DFT results

| crystal | symmetry | case | measured | theory | remark | result |
|---|---|---|---|---|---|---|
| MgCdZn2O4 | Amm2 | +2% uniaxial strain along [100] | - | PBEsol | - | volume 13.5 Å³ per atom |
| δ-TiH2 | Fm-3m | - | - | PBEsol | doubtful: the average over energy may be far from the value at the Fermi level itself, and can even change the other way | density of states within about 0.2 eV of the Fermi level 0.579 states/eV per atom |
| PtCo3Ge2Si2 | Pm | - | - | PBEsol | - | density of states within about 0.2 eV of the Fermi level 0.418 states/eV per atom |
| ordered In0.5Al0.5N | P3m1, #156 | +1.5% uniaxial strain along [1-100] | - | PBEsol | - | lattice constant a 3.337 Å; lattice constant c 5.426 Å; density 5.443 g/cm³; mean distance to the nearest neighbour 1.954 Å; shortest distance from Al to its first shell of neighbours 1.869 Å; longest distance from Al to its first shell of neighbours 2.002 Å |
| Na3PS4 | I-43m | +3% uniaxial strain along [111] | unstrained Na3PS4 (cubic, I-43m): a = 6.997 Å, density = 2.2 g/cm³ (approximate value) | PBEsol | - | lattice constant a 6.928 Å; density 2.281 g/cm³; mean distance to the nearest neighbour 2.339 Å; shortest distance from S to its first shell of neighbours 2.059 Å; longest distance from S to its first shell of neighbours 2.073 Å; mean transverse strain -1.298 % |
| TiMoSi4 | F222 | +3% uniaxial strain along [001] | - | PET-OMat-S (machine-learned potential) | - | energy relative to the unstrained cell 13.06 meV/atom; uniaxial stress, positive in tension 9.772 GPa |
| In2GaAsSb2 | Imm2 | - | - | r2SCAN | - | lattice constant a 4.421 Å; lattice constant b 13.33 Å; lattice constant c 6.258 Å; density 5.563 g/cm³; mean distance to the nearest neighbour 2.622 Å; shortest distance from In to its first shell of neighbours 2.650 Å |
| cubic RbZnF3 | - | - | RbZnF3 (P63/mmc): volume = 14.50 Å³/atom (diffraction) | rSCAN | - | volume 13.7 Å³ per atom |
| SnSSe | P2/m, #10 | +3% uniaxial strain along [001] | - | MACE-MPA-0+D3(BJ) (machine-learned potential) | - | lowest optical phonon at the zone centre (negative if imaginary) 63.26 cm⁻¹ |
| CdHg2Zn2Te5 | Imm2 | +2.25% uniaxial strain along [100] | - | PBE | - | volume 34.0 Å³ per atom |
| Cd2SnGeO6 | R3, #146 | +1% biaxial strain in the (0001) plane | - | PET-MAD-S 1.6 (machine-learned potential) | - | volume 11.4 Å³ per atom |
| CuGaOSe | Pmm2, #25 | at 2 GPa | - | PBE+D3(BJ) | - | volume 15.0 Å³ per atom |
| Ti2HfCN2 | C2/m | - | - | PET-MAD-S 1.6 (machine-learned potential) | - | volume 10.5 Å³ per atom |
| H12CuSnN2O6 | P-1, #2 | -1.5% biaxial strain in the (100) plane | - | rev-vdW-DF2 | doubtful | electron effective mass 3.27 electron masses |
| Na2MnCoAs2 | P-4m2, #115 | +0.8% biaxial strain in the (110) plane | - | WC | doubtful | density of states within about 0.2 eV of the Fermi level 0.620 states/eV per atom; spin polarisation near the Fermi level 17.53 %; largest spin moment on one atom 2.744 μB |
| Ag2MnSnO4 | Pc, #7 | - | - | r2SCAN | - | magnetic moment 0.00 μB per atom |